Ge₃SiC₄ (P-6m2, hexagonal), neutral antisite Si on the Ge sublattice (site 2 of 2), 32-atom cell, from the pure elements
functional: HSE06+D3(BJ)
remark: doubtful: it includes the strain energy of another functional's geometry
defect formation enthalpy ΔHf: -1.1 eV

Na₂LaO₆I (R-3, rhombohedral)
functional: DD-RSH-CAM
computed largest eigenvalue gap in the neighborhood of the Fermi level: 6.543 eV
computed gap between the highest occupied and lowest unoccupied levels: 6.543 eV

BaSe₂S (P-42₁m, tetragonal), Ca substituting for Ba, 1 in 8
functional: B1WC
computed largest eigenvalue gap in the neighborhood of the Fermi level: 2.057 eV
computed gap between the highest occupied and lowest unoccupied levels: 2.057 eV

rubidium lithium chromium iodide (Rb₂LiCrI₆) (P-3m1, trigonal)
functional: PET-OMat-S (machine-learned potential)
G_VRH: 2.64 GPa
isotropic Young's modulus in the Voigt–Reuss–Hill (VRH) scheme: 7.09 GPa
second-order elastic constant C11: 16.72 GPa
second-order elastic constant C12: 5.43 GPa
second-order elastic constant C13: 1.47 GPa
second-order elastic constant C33: 18.48 GPa

MgGaVS₃Se (Cm, monoclinic)
functional: PBEsol
magnetization M: 0.3 μB per atom

indium gallium aluminum antimonide (InGaAl₂Sb₄) (P-42m, tetragonal), Ge substituting for In, 1 in 6
functional: SOGGA11
remark: doubtful: it includes the strain energy of another functional's geometry
energy of substitution: 0.3 eV

rubidium actinium lanthanum sulfide (Rb₂AcLaS₄) (P2/m, monoclinic), As substituting for S (next to 2 Ac, 1 La and 3 Rb), 1 in 16
functional: HSE06
remark: doubtful: it includes the strain energy of another functional's geometry
energy of substitution: 3.3 eV

copper zinc iodide (Cu₂ZnI₄) (I-42m, tetragonal)
functional: HSE06
computed energy band gap: 3.1 eV
experiment: Cu2ZnI4 (I-42m): band gap = 3.1 eV (film, optical absorption)

alpha-cristobalite GeO₂, (100) face, 10.0 Å film
functional: r²SCAN+rVV10
conduction band minimum below the vacuum level: 4.7 eV

Cu₂Al₂STe₃ (C2, monoclinic)
functional: MACE-MPA-0 (machine-learned potential)
ΔEf: -0.5 eV per atom

Tl5In3Zr2Te8 (P1)
functional: MACE-MPA-0 (machine-learned potential)
ΔEf: -0.5 eV per atom

indium aluminum selenide (InAl₂Se₃) (C2/m, monoclinic)
functional: SevenNet-0+D3(BJ) (machine-learned potential)
ΔEf: -0.6 eV per atom

tin platinum sulfide (Sn₂PtS₆) (C2/m, monoclinic)
functional: r²SCAN+D3(BJ)
V/N: 22 Å³/atom

rhodium telluride (Rh₃Te₈) (R-3, rhombohedral), I substituting for Te (4-fold site), 1 in 24
functional: HSE06
remark: doubtful: it includes the strain energy of another functional's geometry
energy of substitution: 0.9 eV

ScHfP2 (R-3m), (10-10) surface, 10.6 Å film
functional: PBEsol
surface energy γ: 2.2 J/m2

Sc₂Br₂Cl (C2/m, monoclinic), neutral interstitial Sc, 30-atom cell
functional: r²SCAN+D3(BJ)
computed largest eigenvalue gap in the neighborhood of the Fermi level: 0.377 eV
computed gap between the highest occupied and lowest unoccupied levels: 0.000 eV